DFT results

Calculations on Cd2AsBr (R3m, no. 160) (in the Cd2AsI lattice) with r²SCAN yield a calculated band gap of 0.00 eV.

With GGA-PBEsol, we obtain for MgS (R3m) a calculated band gap of 3.32 eV.

Calculations on SnGeTe2 (R-3m) (+6.75% shear strain between [1-100] and [0001]) with revPBE yield an energy relative to the unstrained cell of 21.43 meV/atom and a shear stress of 3.389 GPa.

Calculations on the calcium titanium zirconium oxide Ca2TiZrO6 (P4/mmm, no. 123) with GGA-PBE yield a volume of 12.9 Å³/atom.

With GGA-PBEsol, we obtain for the lead tin telluride PbSn4Te5 (I4/mmm, no. 139) (under uniaxial strain of +1% in the [100] direction) an energy relative to the unstrained cell of 0.512 meV/atom and a uniaxial stress, positive in tension of 0.529 GPa.

With GGA-PBE, we obtain for KBiZr2Se6 (P4/mmm) (remark: doubtful) a density of states within about 0.2 eV of the Fermi level of 0.142 states/eV per atom.

Calculations on a 2D form of Ga2Te2S with GGA-PBEsol yield a density of states within about 0.2 eV of the Fermi level of 0.382 states/eV per atom.

With MACE-MPA-0 (machine-learned potential), we obtain for the calcium gallium nitride Ca3GaN3 (P4/mmm, no. 123) a lowest optical phonon at the zone centre (negative if imaginary) of 89.77 cm⁻¹.

Calculations on intermetallic La5Fe2Al3 (Cmcm, no. 63) with GGA-PBE yield a formation energy of -0.21 eV/atom.

Calculations on WTeMo2O12 (Cm, no. 8) ((001)-plane biaxial strain: -1.5%) with GGA-PBEsol yield a calculated band gap of 1.09 eV.

With GGA-PBEsol, we obtain for the rubidium potassium bromide RbK5Br6 (C2/m, no. 12) a calculated smallest direct gap of 4.326 eV.

In the lab, LaScO3 (Pnma) at ambient pressure shows a band gap of 6.0 eV (onset of optical conductivity). With GW (G0W0 from PBE), we obtain for LaScO3 (lanthanum scandium oxide) (P3m1, no. 156) (pressure: 6 GPa) (remark: doubtful: the step to a band edge, which was taken from another method's bands, may not hold here) a calculated smallest direct gap of 5.759 eV.

Calculations on the lithium gold selenide LiAuSe2 (C2/c, no. 15) with GGA-PBE yield a density of 6.928 g/cm³, a mean distance to the nearest neighbour of 2.541 Å, a lattice constant a of 12.44 Å, a lattice constant b of 4.259 Å, a lattice constant c of 6.778 Å and a β of the conventional cell of 105.0 °.

Measurements on TaC (NaCl type, Fm-3m) find a density of 14.53 g/cm³ (theoretical (from lattice)). Calculations on TaC (tantalum monocarbide) (P6_3/mmc, no. 194) with GGA-PBEsol yield a density of 12.45 g/cm³, a mean distance to the nearest neighbour of 2.129 Å, a lattice constant a of 3.688 Å, a lattice constant c of 4.372 Å and a mean distance from the Ta site to its 5 nearest neighbours of 2.152 Å.

Calculations on the hafnium tin oxide HfSn3O6 (P4/mmm, no. 123) (pressure: 6 GPa) with GGA-PBEsol yield a lattice constant a of 4.051 Å, a lattice constant c of 8.028 Å, a density of 7.947 g/cm³, a mean distance to the nearest neighbour of 2.174 Å, a shortest distance from Hf to its first shell of neighbours of 2.026 Å and a longest distance from Hf to its first shell of neighbours of 2.032 Å.

Calculations on intermetallic NbTi (Pm-3m, no. 221) with SCAN yield a density of states within about 0.2 eV of the Fermi level of 1.965 states/eV per atom and a mean Fermi velocity of 3.903 10⁵ m/s.

As measured, TiO2 (P21/c) has a volume of 8.68 Å³/atom (diffraction). With SevenNet-0 (machine-learned potential), we obtain for baddeleyite-type titania a volume of 9.9 Å³/atom.

With GGA-PBEsol, we obtain for intermetallic Fe5Ni2 (C2/m, no. 12) a volume of 10.9 Å³/atom.

Calculations on the potassium phosphide K4P3 (Cmcm, no. 63) (in the K4As3 lattice) with GGA-PBE yield a mean distance to the nearest neighbour of 2.901 Å and a mean distance from the P site to its first shell of neighbours of 2.203 Å.

Calculations on Ge3Si2 (R3m) (+3% biaxial strain in the (100) plane) with GFN1-xTB (tight binding) yield an energy relative to the unstrained cell of 18.36 meV/atom and a mean in-plane stress, positive in tension of 3.942 GPa.

Calculations on the tantalum niobium oxide TaNbO5 (P2_1/m, no. 11) (under uniaxial strain of -1.2% in the [010] direction) with GGA-PBEsol yield a volume of 13.8 Å³/atom.

Calculations on CsCl-type NiGa with MACE-MPA-0 (machine-learned potential) yield a shear modulus (Hill average) of 35.33 GPa, a Young's modulus (Hill average) of 98.47 GPa, an elastic constant C11 of 168.4 GPa, an elastic constant C12 of 147.4 GPa, an elastic constant C44 of 74.63 GPa and a Poisson's ratio (Hill average) of 0.394.

With GGA-PBEsol, we obtain for the indium gallium nitride InGa2N3 (Cm, no. 8) ((001)-plane biaxial strain: +1.5%) a lattice constant a of 17.45 Å, a lattice constant b of 3.339 Å, a lattice constant c of 5.331 Å, a density of 6.334 g/cm³, a mean distance to the nearest neighbour of 1.982 Å and a shortest distance from N to its first shell of neighbours of 1.914 Å.

Calculations on AlInCO (R3m) (at 20 GPa) with r²SCAN yield a density of states within about 0.2 eV of the Fermi level of 0.167 states/eV per atom.